GGA-PBEsol predicts that cadmium cobalt telluride (CdCoTe2) in No. 160 (remark: not the ground state; doubtful) has a mean distance to the nearest neighbour of 2.567 Å and a shortest distance between two atoms of 2.483 Å.

When As2Te3 (C2/m) is measured, the volume is 28.25 Å³/atom (diffraction). PET-OMAD-S+D3(BJ) (machine-learned potential) gives arsenic(III) telluride (As2Te3) in No. 12 a volume of 26 Å³ per atom.

MACE-MPA-0 (machine-learned potential) gives Al4AsP3O16 in No. 82 a bulk modulus of 23 GPa.

PET-MAD-S 1.6 (machine-learned potential) predicts that a neutral Al vacancy (site 1 of 3) in GaAl3As4 in P2/m (32-atom cell, from the pure elements) has a formation energy of 1.3 eV.

SevenNet-l3i5+D3(BJ) (machine-learned potential) predicts that Y3In3GaAlN8 in No. 21 has a highest zone-centre vibration of the computed cell of 642.3 cm⁻¹.

GGA-PBE predicts that a 2D slab of Sn3SeS2O3 has an energy of mixing from Sn3Se4S2 and Sn3S2O4 as such sheets of 38.71 meV/atom.

rev-vdW-DF2 predicts that a 2D slab of Fe2AsCl in No. 99 (number of layers: 3) has a net magnetic moment of 1.2 μB per atom.

SevenNet-0 (machine-learned potential) predicts that Mn substituting for Hf in HfTa2C3 in I4/mmm (1 in 5) has a substitution energy of 3.1 eV.

GGA-PBEsol predicts that a boron atom occupying a carbon lattice site in Zr2InC MAX phase (substitution level 1/8) has a lattice constant a of 3.341 Å, a lattice constant c of 14.98 Å, a mean distance from the doped site to its 6 nearest neighbours of 2.329 Å and a change in volume per atom of 0.901 %.

GGA-PBE predicts that LuNi2B2C in I4/mmm (remark: doubtful) has a density of states within about 0.4 eV of the Fermi level of 0.408 states/eV per atom.

GGA-PBEsol predicts that cobalt vanadium selenide (CoV2Se4) in No. 12 has a volume of 16 Å³ per atom.

GGA-PBEsol gives a (001) slab of molybdenum cobalt boride (MoCo2B4) in No. 71 (6.2 Å slab) a mean distance to the nearest neighbour of 1.928 Å, a distance between the film's outermost nuclei of 4.442 Å and a shortest distance between two atoms of 1.797 Å.